Computed values

Cu1 Te3 Ti1 Tl1 (space group P-1) / r²SCAN / theoretical gap between filled and empty levels 0.161 eV
CaMgY2Au4 (space group R-3m), Ti substituting for Ca, 1 in 4 / PBEsol / density of states within about 0.4 eV of the Fermi level 0.588 states/eV per atom
Al3 Cr1 (0001) (space group P63/mmc), 9.1 Å film / PBEsol / magnetic moment 0.4 μB per atom
C2 Ti1 W1 (10-10) (space group P31m), 5.9 Å film / MACE-MPA-0 (machine-learned potential) / surface energy 1.7 J/m²
Cu2 Sc1 Si2 (space group P4/nmm) / PBEsol / theoretical band gap 0.0 eV
Co6 Ru1 (10-11) (space group R-3), 12.4 Å film / HSE06 / theoretical band gap 0.0 eV
MgCd2Zn3S6 (space group Cm), neutral Zn vacancy (site 1 of 3), 36-atom cell / PBEsol (remark: doubtful: the moment doesn't fit the electron count, so bands are partly filled on this k-mesh) / net spin moment of the cell 1 μB / largest spin moment on one atom 0.131 μB
ordered InP0.5Sb0.5 (110) (space group I-42d), 8.8 Å film / r²SCAN / surface energy 0.5 J/m²
Ga1 In2 P3 (space group R3), neutral Ga vacancy (VGa) (site 1 of 2), 24-atom cell, from the pure elements / PBEsol (remark: doubtful) / formation energy 4.3 eV
CaV2O5 (space group Pmmn), In substituting for Ca, 1 in 4 / PBEsol (remark: doubtful) / net spin moment of the cell 0.006 μB / largest spin moment on one atom 0.680 μB
Al5 Co2 (space group P63/mmc), Pb incorporated on the Co sublattice (PbCo) (12-fold site), 1 in 8 / PBEsol / density of states within about 0.4 eV of the Fermi level 0.391 states/eV per atom
As2 In4 N1 P1 (space group Pmm2) / r²SCAN / lattice constant a 4.079 Å / lattice constant b 8.231 Å / lattice constant c 5.728 Å
Mo3 Nb2 W4 (space group P-3m1), neutral antisite W on the Mo sublattice (WMo) (next to 8 W), 36-atom cell, from the pure elements / PET-MAD-S 1.6 (machine-learned potential) / formation energy -0.2 eV
ordered Sr0.5Ca0.5Si2 (100) (space group I-4m2), 10.8 Å film / LDA (remark: doubtful: it includes the strain energy of another functional's geometry) / surface energy 1.0 J/m²
MnAg6Pt2 (space group Immm) / PET-OMat-S (machine-learned potential) / bulk modulus 115 GPa
Al2 Bi1 P1 (space group I-42d) / r²SCAN / elastic constant C33 97.55 GPa / elastic constant C44 49.60 GPa / Poisson's ratio (Hill average) 0.256 / longitudinal speed of sound in a polycrystal 4.904 km/s / transverse speed of sound in a polycrystal 2.808 km/s / elastic Debye temperature 315.6 K
B2 C2 Hf1 Sr1 (11-20) (space group P-3m1), 5.9 Å film / r²SCAN / surface energy 1.1 J/m²
Cd1 I6 Sn2 (space group C2/m), 2D form, 1 layer / r2SCAN+D3(BJ)-ATM / cleavage energy 0.1 J/m²
rock salt SrS (001) (space group Fm-3m), 14.9 Å film / r²SCAN / theoretical band gap 2.9 eV; vs measured: bulk SrS (Fm-3m): band gap 4.1 eV
Mo1 O10 Ti1 V2 (space group P4), neutral F interstitial defect (F_i), 28-atom cell / r²SCAN (remark: doubtful) / largest spin moment on one atom 0.332 μB
Pt5 Ru3 (space group P4/mmm) / HSE06 / density of states within about 0.4 eV of the Fermi level 0.928 states/eV per atom
Pd1 Pt1 S1 Te3 (space group P3m1), 2D form, 2 layers / r2SCAN+D3(BJ) / mean distance to the nearest neighbour 2.621 Å / height between the outermost atoms 17.97 Å / mean spacing of the layers 10.08 Å
Al2 Pd5 Y1 (100) (space group I4/mmm), 6.1 Å film / BEEF-vdW / work function 4.3 eV
Se1 Zn1 (11-20) (space group R3m), 4.0 Å film / PBEsol / surface energy 0.3 J/m²; vs measured: Se1 Zn1 (F-43m): surface energy 0.6 J/m² ((110) face, fracture energy, fracture experiments)
As1 P3 (space group R3), Si incorporated on the As sublattice (SiAs), 1 in 18 / r²SCAN / theoretical widest gap near the Fermi level 1.010 eV / theoretical gap between filled and empty levels 0.000 eV
B1 Ir6 Sc2 (111) (space group Fm-3m), 4.6 Å film / r²SCAN / work function 4.9 eV
Pt3 S1 Se4 Te1 (space group P3), neutral antisite Pt on the Se sublattice (PtSe) (site 2 of 2), 27-atom cell / LDA / density of states within about 0.4 eV of the Fermi level 0.270 states/eV per atom
NbVN2 (space group Imm2) / MACE-MPA-0 (machine-learned potential) / bulk modulus 327 GPa
cinnabar HgTe / HSE06 / theoretical widest gap near the Fermi level 1.360 eV / theoretical gap between filled and empty levels 1.360 eV; vs measured: HgTe (F-43m): band gap 0.0 eV (300 K)
Ag3 Hf1 S4 (space group P-43m), Sc incorporated on the Hf sublattice (ScHf), 1 in 4 / r²SCAN / lattice constant a 6.090 Å / mean distance from the doped site to its 4 nearest neighbours 2.410 Å / change in volume per atom -0.890 %
Ag2 Al1 Te3 (010) (space group Cc), 19.9 Å film / r2SCAN+SOC (remark: doubtful: it includes the strain energy of another functional's geometry) / surface energy 0.4 J/m²
C1 Mo2 N2 Ta1 (space group P-6m2) / optB88-vdW (remark: doubtful: it includes the strain energy of another functional's geometry) / formation energy -0.7 eV per atom